First-principles data

| Crystal | Space group | System | Functional | Remark | Result | measured |
|---|---|---|---|---|---|---|
| ordered Ga0.5Al0.5N | R-3m, #166 | +2% biaxial strain parallel to (0001), zero out-of-plane strain | LDA | - | strain energy 14.25 meV atom⁻¹; direction-averaged in-plane stress σ_ip (positive for tension) 13.24 GPa | - |
| GaAlBAs3 | P3m1 | - | PET-MAD-S 1.6 (machine-learned potential) | - | minimum optical phonon frequency ω_min at the Γ point (imaginary modes negative) 45.67 cm⁻¹ | - |
| CsCl-type TiRu | - | +2.4% [110] uniaxial strain | r²SCAN | - | minimum optical phonon frequency ω_min at the Γ point (imaginary modes negative) 215.6 cm⁻¹ | - |
| AgCu2Sb | F-43m, #216 | - | rev-vdW-DF2 | - | formation energy 0.26 eV/atom | - |
| ordered ZnTe0.5Se0.5 | R-3m, #166 | - | PET-OMat-S (machine-learned potential) | without LO-TO splitting | top zone-centre optical mode 157 cm⁻¹ | - |
| 1T-SnS2 | - | +1.8% shear deformation between [1-100] and [0001] | GW (G0W0 from PBE) | - | calculated electronic band gap 1.95 eV | unstrained SnS2 (2H polytype, hexagonal layered, P-3m1): band gap = 2.48 eV (single crystal, 0 K, FTIR optical absorption) |
| ordered Ti0.5Zr0.5C | P6_3mc, #186 | - | GGA-PBEsol | doubtful | DOS within ~0.2 eV of E_F 0.075 states/eV per atom | - |
| YCo3B2 | P6/mmm, #191 | - | PET-OMat-S (machine-learned potential) | - | mean atomic volume 10.9 Å³ per atom | volume = 11.18 Å³/atom (diffraction) |
| In2Si2O7 | C2/m | at 5 GPa | GGA-PBEsol | - | electron band mass 0.35 mₑ | - |
| InTe | I4/mcm | +3% biaxial strain in the (001) plane, other dimensions held | GGA-PBEsol | - | ⟨d_NN⟩ 3.007 Å; smallest first-neighbour distance of tellurium 2.835 Å; maximum first-shell Te–neighbour separation r_max 2.835 Å | - |
| TaGe2 | I4/mmm, #139 | - | rev-vdW-DF2 | without LO-TO splitting | top zone-centre optical mode 216 cm⁻¹ | - |
| ordered Na0.5Li0.5TaS3 | R32, #155 | - | LDA | doubtful: it includes the strain energy of another functional's geometry | formation energy -1.06 eV/atom | - |